DFT results

| Crystal | Symmetry | Method | Remark | Result | experimental value |
|---|---|---|---|---|---|
| ClLuMoO4 | P-1, triclinic | r²SCAN | - | gap slope with pressure 21.3 meV/GPa; calculated gap slope with log volume -1.53 eV; calculated least direct gap slope with log volume -1.02 eV; hydrostatic bulk modulus 71.7 GPa | - |
| CdO4Zn3 | P3m1, trigonal | r²SCAN | - | gap slope with pressure -2.5 meV/GPa; calculated gap slope with log volume 0.33 eV; calculated least direct gap slope with log volume 0.33 eV; hydrostatic bulk modulus 133 GPa | - |
| trirutile MgO6Ta2 | - | r²SCAN | - | gap slope with pressure 16.5 meV/GPa; calculated gap slope with log volume -3.21 eV; calculated least direct gap slope with log volume -3.97 eV; hydrostatic bulk modulus 195 GPa | bulk modulus = 205.8 GPa (powder, high-pressure synchrotron X-ray diffraction) |
| AsLaS3 | P21/m, monoclinic | r²SCAN | - | gap slope with pressure 11.0 meV/GPa; calculated gap slope with log volume -0.58 eV; calculated least direct gap slope with log volume -0.58 eV; hydrostatic bulk modulus 53.0 GPa | - |
| As2BaCa2 | P-3m1, trigonal | r²SCAN+rVV10 | - | gap slope with pressure -17.7 meV/GPa; calculated gap slope with log volume 0.70 eV; calculated least direct gap slope with log volume 0.87 eV; hydrostatic bulk modulus 39.6 GPa | - |
| C7H8N2O4S | P-1, triclinic | r²SCAN+rVV10 | - | gap slope with pressure -115 meV/GPa; calculated gap slope with log volume 1.58 eV; calculated least direct gap slope with log volume 1.47 eV; hydrostatic bulk modulus 13.8 GPa | - |
| Al3N4Sc | Cm, monoclinic | r²SCAN | - | gap slope with pressure 28.5 meV/GPa; calculated gap slope with log volume -5.29 eV; calculated least direct gap slope with log volume -6.04 eV; hydrostatic bulk modulus 186 GPa | - |
| B7BrCr3O13 | F-43c, cubic | r²SCAN+U | - | gap slope with pressure 16.8 meV/GPa; calculated gap slope with log volume -2.84 eV; calculated least direct gap slope with log volume -3.00 eV; log moment slope with log volume 0.10; hydrostatic bulk modulus 169 GPa | - |
| GaO7SbY2 | Imma, orthorhombic | r²SCAN | - | gap slope with pressure 37.8 meV/GPa; calculated gap slope with log volume -7.25 eV; calculated least direct gap slope with log volume -7.25 eV; hydrostatic bulk modulus 192 GPa | - |
| F4MnTl | C2/c, monoclinic | r²SCAN+U | - | gap slope with pressure -55.0 meV/GPa; calculated gap slope with log volume 2.06 eV; calculated least direct gap slope with log volume 2.63 eV; log moment slope with log volume 0.03; hydrostatic bulk modulus 37.5 GPa | - |
| La2CrN4 | Pnma | r²SCAN | - | gap slope with pressure -0.4 meV/GPa; calculated gap slope with log volume 0.05 eV; calculated least direct gap slope with log volume 0.45 eV; hydrostatic bulk modulus 116 GPa | - |
| CsNdS2 | R-3m, rhombohedral | r²SCAN+rVV10 | 4f levels left out | gap slope with pressure -40.2 meV/GPa; calculated gap slope with log volume 1.78 eV; calculated least direct gap slope with log volume 1.84 eV; hydrostatic bulk modulus 44.2 GPa | - |
| Rb3Nb2Br9 | P63/mmc | r²SCAN+rVV10 | - | gap slope with pressure -26.0 meV/GPa; calculated gap slope with log volume 0.47 eV; calculated least direct gap slope with log volume 0.35 eV; log moment slope with log volume 0.17; hydrostatic bulk modulus 17.9 GPa | - |
| BaMo2O5(SeO3)2 | Cmc21 | r²SCAN | - | gap slope with pressure -13.2 meV/GPa; calculated gap slope with log volume 0.64 eV; calculated least direct gap slope with log volume 0.49 eV; hydrostatic bulk modulus 48.1 GPa | - |
| Na7Fe3O8 | P-1 | r²SCAN+U | - | gap slope with pressure 32.6 meV/GPa; calculated gap slope with log volume -1.90 eV; calculated least direct gap slope with log volume -1.90 eV; log moment slope with log volume 0.03; hydrostatic bulk modulus 58.0 GPa | - |
| AlCrP | I4mm, tetragonal | r²SCAN | - | gap slope with pressure 1.0 meV/GPa; calculated gap slope with log volume -0.16 eV; calculated least direct gap slope with log volume -0.85 eV; hydrostatic bulk modulus 164 GPa | - |